DFT results

ordered Ba0.5Ca0.5TiO3 [P4/mmm] ((110) plane strained biaxially by +1.5%) was studied in r²SCAN, where its elastic strain energy equals 5.918 meV atom⁻¹ and its mean biaxial stress (tension positive) equals 5.424 GPa.

Ba2BiNbO6 [Pmm2] was studied in rVV10, where its formation energy from the elements equals -2.59 eV atom⁻¹.

In the lab, NbC (B1, Fm-3m) shows a formation enthalpy of -33.7 kcal/mol, or -0.731 eV/atom (298 K). niobium carbide (NbC) [P6_3mc] was studied in PBEsol, where its formation energy from the elements equals -0.05 eV atom⁻¹.

ordered Mg0.25Cd0.25Zn0.5Te [Cm] ((001) plane strained biaxially by -0.75%) was studied in HSE06@PBE, where its theoretical energy gap equals 2.00 eV.

SnGe2SeTe2 [Imm2] ((001) plane strained biaxially by +3.6%) was studied in PBE, where its unit-cell edge length a equals 4.367 Å, its cell length b equals 6.302 Å, its cell length c equals 12.96 Å, its ρ equals 5.567 g/cm³, its average nearest-neighbor distance equals 2.858 Å and its shortest Ge–neighbor distance in the first coordination shell equals 2.851 Å.

Experimentally, unstrained CsAu (CsCl type, Pm-3m) has an optical gap of 2.6 eV (298 K). CsCl-type cesium auride (under uniaxial strain of -1.2% in the [001] direction) was studied in PBE, where its theoretical energy gap equals 1.06 eV.

Within LDA, hexagonal GST124 [R-3m] is found to have a Hill shear modulus of 28.41 GPa, a Young's modulus E in the Hill approximation of 69.50 GPa, a C11 of 92.31 GPa, a C12 of 20.36 GPa and a C13 of 27.36 GPa.

Within HSE06, rhombohedral aluminum carbide is found to have a theoretical Eg^dir of 2.898 eV.

In experiments on CaFeSi2O6 (C2/c), a = 9.843, b = 9.007, c = 5.24 Å (1.4 K, powder neutron diffraction, on the paper's own axes). In experiments on unstrained CaFeSi2O6 (hedenbergite, C-centered clinopyroxene, C2/c), the density is 3.656 g/cm³ (from unit cell). clinopyroxene CaFeSi2O6 (under uniaxial strain of -1.5% in the [001] direction) was studied in r²SCAN, where its unit-cell edge length a equals 9.876 Å, its cell length b equals 9.024 Å, its cell length c equals 5.125 Å, its ρ equals 3.706 g/cm³, its average nearest-neighbor distance equals 1.734 Å and its shortest Si–neighbor distance in the first coordination shell equals 1.591 Å.

In the lab, unstrained NiCl2 (CdCl2 type, R-3m) shows an ordered moment of 2.11 μB (for Ni). Within rev-vdW-DF2, CdCl2-type nickel chloride [R-3m] (under biaxial strain of +2% in the (0001) plane, other dimensions fixed) is found to have a largest atomic spin magnetic moment of 1.430 μB, an elastic strain energy of 4.909 meV atom⁻¹ and a mean biaxial stress (tension positive) of 2.359 GPa.

In experiments on HgIn2S4 (Fd-3m), the smallest direct gap is 1.75 eV (optical reflection). mercury indium sulfide (HgIn2S4) [I-4] was studied in HSE06@PBE, where its theoretical Eg^dir equals 2.008 eV.

Within PET-OMat-S (machine-learned potential), MgAl4 [R-3m] is found to have a bulk elastic modulus of 64 GPa.

CrTiNbN3 [P3m1] ((0001) plane strained biaxially by -1%) was studied in PBEsol, where its out-of-plane strain ε⊥ for the (0001) orientation equals 0.953 %.

Within WC, an isolated sheet of ordered Cd0.25Zn0.75O (remark: doubtful) is found to have an electron affinity χ of 3.86 eV.

Measurements on ZrN (Fm-3m) find a volume of 11.99 Å³/atom (diffraction). Within PBEsol, zirconium nitride (ZrN) [P-6m2] is found to have a V/N of 12.0 Å^3/atom.

Within GFN1-xTB (tight binding), ordered In0.25Ga0.75N [Pm-3m] is found to have a bulk elastic modulus of 116 GPa.

Within PBEsol, an isolated sheet of Si3C5 (biaxial in-plane strain ε = -0.8%) is found to have an elastic strain energy of 2.542 meV atom⁻¹ and a mean normal membrane stress (tension positive) of -2.428 N/m.

Within r²SCAN, ordered Sn0.5Ge0.5S1.5Se0.5 [P1] ((001) plane strained biaxially by +1.5%) is found to have a maximum first-shell Se–neighbour separation r_max of 2.539 Å and an out-of-plane strain ε⊥ for the (001) orientation of -1.746 %.

Within PET-MAD-S 1.6+D3(BJ) (machine-learned potential), Mg2SO [P4/mmm] (-0.5% biaxial strain in the (001) plane) is found to have a V/N of 13.5 Å^3/atom.

Within PBEsol, PbSiSb2 [P3m1] is found to have a ρ of 6.258 g/cm³, an average nearest-neighbor distance of 2.769 Å, a unit-cell edge length a of 4.671 Å, a cell length c of 6.722 Å and an avg. 1NN shell distance (Sb site) of 2.710 Å.

ordered PbS0.25Se0.75 [I4/mmm] was studied in PBEsol, where its V/N equals 27.6 Å^3/atom.

Within HSE06, Sc2YN3 [Immm] is found to have a theoretical Eg^dir of 1.608 eV.

Within PBEsol, double perovskite LiLa2TaO6 ((001) plane strained biaxially by +1%) is found to have a V/N of 12.8 Å^3/atom.

Within PBEsol, Bi2RuScO6 [R3] is found to have an electronic density of states near the Fermi level (within about 0.2 eV) of 0.424 states/eV per atom, a near-EF spin polarization of -90.89 % and a largest atomic spin magnetic moment of 0.742 μB.

Within PBE+D3(BJ), ScB3N4 [P-6m2] (on the lattice of AlB3N4) is found to have an average nearest-neighbor distance of 1.565 Å and an average distance from the Sc site to its 3 nearest neighbors of 1.564 Å.

In5GaP5Sb [P3m1] (in the unit cell of In5GaAs5Sb) was studied in HSE06, where its theoretical energy gap equals 0.00 eV.

TaMg [Pm-3m] was studied in EAM (force field) (remark: doubtful: the cell is unstable against strain in DFT), where its Hill shear modulus equals 48.87 GPa, its Young's modulus E in the Hill approximation equals 133.5 GPa, its C11 equals 184.0 GPa, its C12 equals 157.7 GPa, its C44 equals 107.9 GPa and its ν_VRH equals 0.366.

Measurements on MnPd (CuAuI type, P4/mmm) at ambient pressure find an ordered moment of 4.4 μB (for Mn, 298 K, neutron diffraction). Within SCAN, MnPd [C2/m] (pressurized to 6 GPa) is found to have an electronic density of states near the Fermi level (within about 0.4 eV) of 0.527 states/eV per atom and a largest atomic spin magnetic moment of 3.884 μB.

Within LDA, SnZnS2 [P-6m2] (at 0.5 GPa) is found to have a mh* (harmonic average over directions) of 1.125 m₀.

rock-salt scandium nitride was studied in PET-OMat-S+D3(BJ) (machine-learned potential), where its Hill shear modulus equals 161.9 GPa, its Young's modulus E in the Hill approximation equals 383.7 GPa, its relative total energy (P63/mmc phase taken as zero) equals -160.7 meV atom⁻¹, its ν_VRH equals 0.185, its aggregate compressional wave velocity VP equals 9.799 km s⁻¹ and its polycrystalline shear wave velocity equals 6.092 km s⁻¹.

Fe2Pt3Ni3 [Pmm2] ((001) plane strained biaxially by +2.4%) was studied in EAM (force field), where its elastic strain energy equals 10.77 meV atom⁻¹ and its mean biaxial stress (tension positive) equals 5.867 GPa.

TiTaNbC3 [P-3m1] (ordered P-3m1 structure with 33% unlike-atom pairs) was studied in revTPSS (remark: doubtful: it includes the strain energy of another functional's geometry), where its formation energy from the elements equals -0.85 eV atom⁻¹.